DFT results

Formula  Space group  System  Functional  Remark  Theoretical min. direct gap [eV]  measured
AlBN2  P3m1, no. 156  [11-20] axis strained uniaxially by -3%  GW (G₀W₀@PBE)  -  6.469  -
CsGaF4  I-4m2, no. 119  -  HSE06@PBE  -  8.019  -
Sc2InN3  P-3m1, no. 164  -  HSE03  -  2.482  -
SrAl2SnO6  R32, no. 155  -  HSE06@PBE  -  2.257  -
Hg2CdTe3  C2, no. 5  -1.2% isotropic strain within the (001) plane  HSE06@PBE  -  1.236  -
ZrTiO4  Pmn21  +2.25% shear strain between [100] and [010]  r²SCAN  -  3.877  unstrained ZrTiO4 (alloy, Pbcn): band gap 3.65 eV (diffuse reflectance at room temperature)
InGaZnO4  R3m, no. 160  -4.5% [0001] uniaxial strain, lateral dimensions fixed  LDA  -  1.566  unstrained InGaZnO4 (R-3m): band gap 3.27 eV (powder, optical gap)
PtGeO2  P4mm, no. 99  -  r²SCAN  -  1.236  -
Li2PdBr4  P4/mmm, no. 123  -  RPBE  -  0.865  -
CuAu-ordered AlGaAs2  P-4m2  +1% uniaxial strain along [100]  HSE06  -  1.988  -
GeSi2  P-3m1  +2.4% biaxial strain in the (0001) plane  PBE0  -  2.028  -
Mo4S7Se  Cm, no. 8  -  PBE+D3(BJ)  -  1.378  -
MoWS4  C2/m, no. 12  -0.5% isotropic strain within the (100) plane  GFN1-xTB (tight binding)  -  2.064  unstrained Mo0.5W0.5S2 (alloy, 2H, P63/mmc): smallest direct gap 1.94 eV (80 K, reflectance spectroscopy)
Co4GeSi3  R3, no. 146  pressure: 4.5 GPa  PBE0  doubtful: the step to a band edge, which was taken from another method's bands, may not hold here  0.873  -
WMoO6  Cmm2  -1.5% uniaxial strain along [001]  PBEsol  -  1.169  -
GaAlO3  Cm, no. 8  -  LDA  -  3.251  GaAlO3 (alloy, R-3c): band gap 6.45 eV (film, XPS energy-loss onset)
NaSbSeTe  -  ultrathin sheet, uniaxially strained by +2.4% along a shortest lattice vector  PBEsol  -  0.503  -
PbMg3Se2Te2  Pm  on the lattice of PbCd3Se2Te2  PBE  -  1.808  -
LaScAl2O6  P4/mmm  at 5 GPa  rev-vdW-DF2  -  2.493  -
In3GaTe2Se2  -  ultrathin sheet, uniaxially strained in-plane by +1%, normal to a shortest lattice vector  HSE06  -  2.062  -
W2Se3Te  P3m1, no. 156  -  LDA (VWN)  -  1.125  -
SiGe  Cm, no. 8  -  PBE  -  0.781  -
Ga2AlPAs2  P3m1, no. 156  [0001] axis strained uniaxially by -1.2%  GLLB-SC  -  1.543  -
beta-Ga2O3  C2/m, no. 12  +2.4% biaxial strain parallel to (001), zero out-of-plane strain  HSE06@PBE  -  3.552  unstrained Ga2O3 (β, C2/m): smallest direct gap 4.9 eV (ARPES)